1. Ge4S2SeTe (Pm, monoclinic), ε_biax = +1% in the (001) plane: DFT-LDA hole mass (harmonic mean over directions) 0.451 m_e, energy relative to the unstrained cell 1.071 meV/atom, mean in-plane stress, positive in tension 0.920 GPa
2. PbSi3Ge4 (P3m1): rSCAN (remark: doubtful: it includes the strain energy of another functional's geometry) energy of formation 0.15 eV per atom
3. zinc-blende BP (F-43m): DFT (PBE) (remark: without LO-TO splitting) top optical phonon 799 cm⁻¹ [experimental value: highest zone-centre phonon = 794 cm⁻¹ (zinc blende, 300 K, Raman scattering)]
4. SnCs2GeI6 (P4/m, tetragonal): HSE06 hybrid DFT theoretical band gap 1.00 eV [experimental value: SnCs2GeI6 (alloy, R3m): band gap = 1.5 eV (film, optical absorption)]